First-principles data

Calculations on the orthorhombic magnesium germanium nitride(100) surface (space group No. 33) (11.0 Å film) with r2SCAN+D3(BJ)-ATM yield an E_vac − E_CBM of 3.22 eV.

Calculations on a nanosheet of scacchite (manganese(II) chloride) (space group No. 166) (3 layers) with PBEsol (remark: not the ground state) yield an E_vac − E_CBM of 4.40 eV.

Calculations on the AuRbI3(100) surface (space group No. 12) (5.9 Å film) with HSE06@PBE yield an E_vac − E_CBM of 4.19 eV.

Calculations on a nanosheet of epsilon-gallium telluride (space group No. 187) (2 layers) with PBEsol+D3 (remark: doubtful) yield an E_vac − E_CBM of 3.81 eV.

With HSEsol, we obtain for the (11-20) surface of CdHgSSe (space group R3m) (6.4 Å film) an E_vac − E_CBM of 4.22 eV.

Calculations on the Zn2Cd2S3Te(11-20) surface (space group No. 156) (4.0 Å film) with PBEsol yield an E_vac − E_CBM of 3.40 eV.

With RPBE, we obtain for a sheet of GeCrTe3 an E_vac − E_CBM of 4.01 eV.

Experimentally, WS2 (R3m) has an electron affinity of 3.62 eV (film, 1 layer, inverse photoemission with UPS). Calculations on a nanosheet of tungsten disulfide (space group No. 194) (2 layers) with LDA yield an E_vac − E_CBM of 4.16 eV.

Calculations on the (11-20) surface of hexagonal-diamond Ge (space group P63/mmc) (8.1 Å film, hydrogen-capped) with SCAN yield an E_vac − E_CBM of 3.32 eV.

With PBEsol, we obtain for the (100) surface of AgO4I (space group I-42m) (7.8 Å film) an E_vac − E_CBM of 6.37 eV.

Calculations on the (11-20) surface of HgCd2S2Se (space group P3m1) (8.4 Å film) with PBE+D3 yield an E_vac − E_CBM of 4.43 eV.

With PBE, we obtain for the ZnHgCdSe3(11-20) surface (space group No. 156) (6.4 Å film) an E_vac − E_CBM of 4.35 eV.